DFT results

Ag at the Hg position (site 2 of 5) in Hg5ZnS6 (P3m1, #156) (1 in every 20 substituted) was studied in HSE06 (remark: doubtful: it includes the strain energy of another functional's geometry), where its substitution energy equals 1.10 eV.
Cr at the Si position in stishovite (SiO2) (P4_2/mnm, #136) (1 in every 16 substituted) was studied in HSE06, where its calculated widest gap near the Fermi level equals 2.114 eV, its calculated gap between filled and empty levels equals 2.114 eV, its net spin moment of the cell equals 2 μB and its largest spin moment on one atom equals 1.766 μB. Measurements on undoped SiO2 (P42/mnm) find an optical gap of 8.75 eV (single crystal, 290 K, optical absorption threshold).
Within r²SCAN, a neutral Pd vacancy in Pd2Ge (I4/mmm, #139) (24-atom host supercell) is found to have a mean outward shift of the defect site's first shell of neighbours of -0.024 Å and a largest shift of a host atom of 0.088 Å.
A neutral Ta vacancy (14-fold site) in a sheet of Ta2Se (54-atom host supercell) was studied in LDA, where its work function equals 4.06 eV.
The (100) facet of AuAl (Pnma, #62) (d_slab = 12.4 Å) was studied in r²SCAN (remark: doubtful), where its density of states within about 0.2 eV of the Fermi level equals 0.341 states/eV per atom.
Within HLE16, Zr at the Ag position in chalcopyrite AgInS2 (I-42d, #122) (1 in every 10 substituted) (remark: doubtful: the moment doesn't fit the electron count, so bands are partly filled on this k-mesh) is found to have a net spin moment of the cell of 2.041 μB and a largest spin moment on one atom of 1.360 μB.
A neutral P-on-Ga antisite defect (site 4 of 4) in Ga4AlP2As3 (Imm2, #44) (50-atom host supercell) was studied in HSE06, where its calculated widest gap near the Fermi level equals 0.743 eV and its calculated gap between filled and empty levels equals 0.685 eV.
Within vdW-DF3-opt2, InSnAu4Sb2Bi4 (Pm, #6) is found to have a density of states within about 0.4 eV of the Fermi level of 0.379 states/eV per atom.